Simulation summary

Task: estimate the PET-OMat-S (machine-learned potential) result for CoRuCuAl₂ [P4mm, #99] (m/n superlattice, m = 1, n = 1).
Answer: formation energy -0.35 eV/atom

Q: What does MACE-MPA-0 (machine-learned potential) give for NaCaCl₃ [R3c, #161]?
A: The formation energy is -2.28 eV/atom.

Q: What does DFT-PBEsol give for BeHgSiGeAs4 [I-4] (3 + 3 superlattice)?
A: The hole mass (harmonic mean over directions) is 0.108 m_e.

Task: estimate the SevenNet-0 (machine-learned potential) result for ZrCrV₄C₂ [Amm2, #38] (m/n superlattice, m = 1, n = 1) (remark: doubtful: it relaxed to a cell whose proportions differ from the given one's by over 8%).
Answer: highest zone-centre vibration of the computed cell 560.2 cm⁻¹

Task: estimate the DFT (r2SCAN) result for RbBrCl₂ [R3̄m, #166].
Answer: electron effective mass 1.15 m_e

Task: estimate the hybrid DFT (HSE06) result for CaYS₂ [P4/mmm, #123].
Answer: density of states within about 0.4 eV of the Fermi level 0.244 states/eV per atom

Q: What does DFT (r2SCAN) give for vanadium monoboride [Pnma, #62]?
A: The lattice constant a is 5.653 Å, the lattice constant b is 2.968 Å, the lattice constant c is 4.299 Å, the density is 5.686 g/cm³, the mean distance to the nearest neighbour is 2.008 Å and the mean distance from V to its 7 nearest neighbours is 2.248 Å.
Experiment gives VB (CrB type, Cmcm) a density of 5.44 g/cm³ (pycnometry).

Q: What does DFT (r2SCAN) give for Na₂SrSeS [P3m1, #156] (m/n superlattice, m = 1, n = 1)?
A: The electron effective mass is 0.28 m_e.

Task: estimate the PET-OMAD-S (machine-learned potential) result for ZrTiGe [P4/nmm, #129].
Answer: shear modulus (Hill average) 50.53 GPa, Young's modulus (Hill average) 132.6 GPa, elastic constant C11 145.8 GPa, elastic constant C12 118.8 GPa, elastic constant C13 73.74 GPa and elastic constant C33 238.6 GPa

Q: What does LDA+SOC give for Ta3W3Au2 [R32] (1 + 1 superlattice)?
A: The density of states within about 0.4 eV of the Fermi level is 1.000 states/eV per atom.

Task: estimate the TPSS result for ruthenium carbide [P6̄m2, #187].
Answer: calculated band gap 0.00 eV

Task: estimate the DFT (r2SCAN) result for LaCmBr₃Cl₃ [P6̄, #174] (m/n superlattice, m = 1, n = 1) (remark: doubtful).
Answer: electron effective mass 8.90 m_e

Task: estimate the hybrid DFT (HSE06) result for BaCaAu₆Ga₂ [P4mm, #99] (m/n superlattice, m = 1, n = 1).
Answer: calculated band gap 0.00 eV

Task: estimate the rev-vdW-DF2 result for LuScH₂Br₄ [P6̄m2, #187] (m/n superlattice, m = 1, n = 1).
Answer: formation energy -1.61 eV/atom

Q: What does r2SCAN+rVV10 give for Ta2NiRh [P2/m] (2 + 2 superlattice)?
A: The formation energy is -0.29 eV/atom.

Q: What does DFT (r2SCAN) give for MgCu₂SnS₄ [P4̄2m, #111]?
A: The formation energy is -0.74 eV/atom.

Q: What does v2-sregTM give for SrCaAgMg [Pm, #6] (m/n superlattice, m = 1, n = 1)?
A: The calculated band gap is 0.00 eV.

Task: estimate the DFT (r2SCAN) result for Hf₂TaNbMn₄ [P4/mmm, #123] (m/n superlattice, m = 1, n = 1).
Answer: magnetic moment 0.13 μB/atom

Task: estimate the PET-OMat-S (machine-learned potential) result for PTeS₂ [P1, #1].
Answer: formation energy -0.06 eV/atom

Q: What does DFT-PBEsol give for Nb2SiC [P63/mmc] (remark: doubtful: two programs disagree under PBEsol)?
A: The extinction coefficient at 589 nm is 3.162.

Q: What does DFT (r2SCAN) give for A15 V₃Pt?
A: The volume is 13.7 Å³/atom.
When V3Pt (Pm-3n) is measured, the volume is 13.89 Å³/atom (diffraction).

Q: What does MS2 give for tungsten digermanide [I4/mmm, #139]?
A: The density of states within about 0.4 eV of the Fermi level is 0.263 states/eV per atom.

Q: What does r2SCAN+rVV10 give for a sheet of SnAt2 (two layers, parallel, At over Sn)?
A: The binding energy of the two layers is 0.212 J/m².

Q: What does hybrid DFT (HSE06) give for Y₂C₃N₆ [C2/m, #12]?
A: The onset of strong absorption (10 per μm) is 4.915 eV, the reflectance at 589 nm is 12.86 %, the refractive index at 589 nm is 2.118, the extinction coefficient at 589 nm is 0.000, the refractive index at 193 nm is 2.457 and the extinction coefficient at 193 nm is 1.053.

Q: What does vdW-DF2 give for FrCsPtH₂ [P4/nmm, #129] (m/n superlattice, m = 4, n = 4) (remark: doubtful)?
A: The hole mass (harmonic mean over directions) is 3.060 m_e.

Q: What does r2SCAN+rVV10 give for BaSrNi₂Zn₂Si₄ [C222, #21]?
A: The density of states within about 0.4 eV of the Fermi level is 0.472 states/eV per atom.

Q: What does rev-vdW-DF2 give for ZrTiSe₂S₂ [P2/m, #10] (m/n superlattice, m = 2, n = 2)?
A: The volume is 22.0 Å³/atom.

Q: What does SCAN+rVV10 give for Ta₄CoNi [Cmme, #67] (m/n superlattice, m = 1, n = 1)?
A: The volume is 15.0 Å³/atom.

Q: What does EV93 give for AlSb [P42/mnm]?
A: The onset of strong absorption (10 per μm) is 2.376 eV, the reflectance at 589 nm is 36.20 %, the refractive index at 589 nm is 4.011, the extinction coefficient at 589 nm is 0.195, the refractive index at 193 nm is 0.704 and the extinction coefficient at 193 nm is 2.249.
When AlSb (F-43m) is measured, the refractive index is 3.5 (at the band-gap photon energy).

Q: What does DFT (r2SCAN) give for BaSrC4 [Cm] (1 + 1 superlattice)?
A: The electron effective mass is 0.55 m_e.

Q: What does DFT-PBEsol give for MnIr2Co [P4/mmm] (remark: doubtful)?
A: The magnetocrystalline anisotropy (positive for an easy axis) is -0.741 meV/atom and the magnetocrystalline anisotropy per volume (positive for an easy axis) is -9.541 MJ/m³.

Q: What does hybrid DFT (HSE06) give for ScAgCuIn [F4̄3m, #216]?
A: The volume is 18.0 Å³/atom.